DFT results

Formula, Symmetry, System, Method, Remark, Result, experimental value
AlSc₂N₃, I4/mmm, -, r2SCAN, -, volume 10.5 Å³ per atom, -
FeAl, Pm-3m, "(110) surface, 4.0 Å film", PBE, -, work function 4.19 eV, -
CdHg₂Te₃, P3m1, "arsenic-on-tellurium substitution (next to 4 Hg), 1 in 12", MACE-MPA-0 (machine-learned potential), -, substitution energy 0.77 eV, -
Hf₂ZrS₆, P3̄1m, "ultrathin sheet, 1 layer", PBE+D3(BJ), -, cleavage energy 0.40 J/m², -
Hg₄SeS₃, P4̄3m, -, SCAN, -, theoretical gap between filled and empty levels 0.000 eV, -
TeSe, P4/mmm, -, PBE+D4, -, density of states within about 0.2 eV of the Fermi level 0.525 states/eV per atom; mean Fermi velocity 14.75 10⁵ m/s, -
chromium(VI) oxide, Ama2, "nitrogen-on-oxygen substitution (site 1 of 3), 16.7% N", PBE+D3(BJ), doubtful, largest spin moment on one atom 0.498 μB, -
Ni₂ZnGa, P4/mmm, -, r2SCAN, -, density of states within about 0.2 eV of the Fermi level 0.512 states/eV per atom; mean Fermi velocity 5.403 10⁵ m/s, -
Ta2WMoP4, Cm, "As substituting for P (next to 2 Mo and 4 Ta), 25% As", r2SCAN, -, density of states within about 0.4 eV of the Fermi level 0.409 states/eV per atom, -
fcc nickel, -, -, PBE, -, volume 10.9 Å³ per atom, "volume = 10.94 Å³/atom (293 K, diffraction)"
FeB-type titanium monosilicide(001) slab, -, 5.0 Å film, PBEsol, -, density of states within about 0.2 eV of the Fermi level 1.256 states/eV per atom, -
CdZn₂Se₃(010) slab, Imm2, 6.2 Å film, PBE0@PBE, -, ionization potential 6.79 eV, -
Au, Fm-3m, -, PBE, -, lattice constant a 4.154 Å; density 18.26 g/cm³; mean distance to the nearest neighbour 2.937 Å; shortest distance between two atoms 2.937 Å, "a = 4.079 Å (fcc, 298 K, X-ray diffraction), density = 19.3 g/cm³ (pure)"
MgZn₅O₆, P31m, -, MACE-MPA-0+D3(BJ) (machine-learned potential), -, lowest optical phonon at the zone centre (negative if imaginary) 97.39 cm⁻¹, -
ilmenite-type ZnTiO3, R-3, "(0001) surface, 9.2 Å film", r2SCAN, doubtful: it includes the strain energy of another functional's geometry, surface energy 0.75 J/m², -
Nb6PbSi, Pm-3, -, PBEsol, "doubtful: the average over energy may be far from the value at the Fermi level itself, and can even change the other way", density of states within about 0.4 eV of the Fermi level 0.986 states/eV per atom, -
GeSb2SeTe3, -, "neutral Ge vacancy in a sheet, 28-atom cell", PBEsol, -, height between the outermost atoms 10.51 Å; mean outward shift of the defect site's first shell of neighbours -0.321 Å; largest shift of a host atom 0.329 Å, -
Ca2HfRuO6, I4/m, -, MACE-MPA-0 (machine-learned potential), -, highest zone-centre vibration of the computed cell 780.1 cm⁻¹, -
MnZnF₄, Cmmm, -, PBE, -, largest spin moment on one atom 4.472 μB, -
HfSn3S8, -, sheet, PBEsol, -, mean distance to the nearest neighbour 2.555 Å; height between the outermost atoms 2.951 Å; lattice constant a 7.277 Å; mean distance from S to its 3 nearest neighbours 2.565 Å, -
Pt₄S₄TeSe₃, -, ultrathin sheet, HSE03, doubtful, ionization potential 6.63 eV, -
dizirconium silicide(101) slab, I4/mcm, 6.2 Å film, PET-MAD-S 1.6 (machine-learned potential), -, surface energy 2.03 J/m², -
Y₂AlSi₂(100) slab, Immm, 10.2 Å film, PET-OMAD-S (machine-learned potential), -, surface energy 1.41 J/m², -
Ge₃Si₅, P3m1, "neutral silicon vacancy (site 4 of 5), 32-atom cell", HSE06@PBE, -, theoretical widest gap near the Fermi level 0.780 eV; theoretical gap between filled and empty levels 0.780 eV, -
Ru₂PtNi, P4mm, -, MACE-MPA-0 (machine-learned potential), -, shear modulus (Hill average) 126.5 GPa; Young's modulus (Hill average) 320.4 GPa; elastic constant C11 442.6 GPa; elastic constant C12 107.6 GPa; elastic constant C13 165.9 GPa; elastic constant C33 309.7 GPa, -
Rb2Hg7, P-3m1, -, MACE-MPA-0 (machine-learned potential), -, formation energy -0.22 eV per atom, -
rutile GeO2, P42/mnm, "(100) surface, 17.7 Å film", r2SCAN, -, theoretical band gap 2.73 eV, "bulk GeO2 (rutile, P42/mnm): band gap = 4.68 eV (10 K, optical absorption)"
Co2Al, P-3m1, "(11-20) surface, 5.9 Å film", r2SCAN, -, net magnetic moment 0.89 μB per atom, -
zinc-blende boron monophosphide, -, -, LDA, -, volume 11.4 Å³ per atom, volume = 11.68 Å³/atom (diffraction)
TaSiC2, P3m1, "(11-20) surface, 9.7 Å film", PBEsol, -, work function 4.06 eV, -
Sc₃CoC₄, Immm, -, PBEsol, -, lattice constant a 3.397 Å; lattice constant b 4.296 Å; lattice constant c 11.83 Å; density 4.651 g/cm³; mean distance to the nearest neighbour 1.860 Å; shortest distance between two atoms 1.451 Å, "a = 3.393, b = 4.369, c = 11.985 Å (293 K, diffraction, on the paper's own axes)"
HfTiN, Pmn2₁, -, PBE+rVV10L, -, theoretical band gap 0.00 eV, -